Calculated properties

We ran EAM (force field) on PdPt$_4$ (space group C2/m) (-1% uniaxial strain along [010]) and found that its volume per atom is 14.9 A^3/atom. When CuAu$_3$Ag$_2$In$_4$Sn$_2$ (space group Fmm2) is calculated with PET-MAD-S 1.6 (machine-learned potential), the volume per atom is 22.2 A^3/atom. When SrZrO3 (space group Pnma) is calculated with CAM-B3LYP, the volume per atom is 13.9 A^3/atom. As measured, it has a volume of 13.79 Å³/atom (diffraction). When Ba$_2$SiSSe$_3$ (space group P2$_1$/m) is calculated with HSE06, the volume per atom is 30.4 A^3/atom. We ran HSE12s on Ni$_5$AuIn$_9$ (space group P31m) and found that its volume per atom is 18.2 A^3/atom. When S (space group P3$_2$21) is calculated with HSE06+D3, the volume per atom is 26.8 A^3/atom. When S (Fddd) is measured, the volume is 26.15 Å³/atom (293 K, diffraction). When Ag$_{10}$AlCd (space group C2/m) (-2.25% biaxial strain in the (010) plane) is calculated with PET-OMAD-S (machine-learned potential), the volume per atom is 16.4 A^3/atom. When MgZrPd (space group P-62m) is calculated with r2SCAN, the volume per atom is 19.0 A^3/atom. We ran MACE-MPA-0 (machine-learned potential) on Co$_2$Pd$_3$Fe (space group Pmm2) and found that its volume per atom is 13.6 A^3/atom. We ran PBEsol on ScMnGa (space group P4/nmm) and found that its volume per atom is 16.5 A^3/atom. We ran PBEsol on Sr$_4$AgCu$_3$ (space group Pmm2) and found that its volume per atom is 27.9 A^3/atom. We ran MACE-MPA-0 (machine-learned potential) on Y2Al3Si2 (space group C2/m) (-3.6% biaxial strain in the (100) plane) and found that its volume per atom is 18.1 A^3/atom. Experiment gives unstrained Y2Al3Si2 (C2/m) a volume of 19.11 Å³/atom (293 K, diffraction). We ran HSE06+D3 on WCl$_6$ (space group R-3) (at 3 GPa) and found that its volume per atom is 22.9 A^3/atom. Experimentally, WCl6 (R-3) at ambient pressure has a volume of 25.50 Å³/atom (diffraction). When NiAs-type ZrTe (space group P63/mmc) is calculated with HSE06, the volume per atom is 23.5 A^3/atom. In experiments on ZrTe (P63/mmc), the volume is 22.75 Å³/atom (diffraction). We ran SCAN on AuAlSiSe4 (space group I-4) and found that its volume per atom is 23.8 A^3/atom. We ran SevenNet-0 (machine-learned potential) on Ti$_3$Cu$_2$NiGa$_2$Al (space group Amm2) and found that its volume per atom is 14.4 A^3/atom.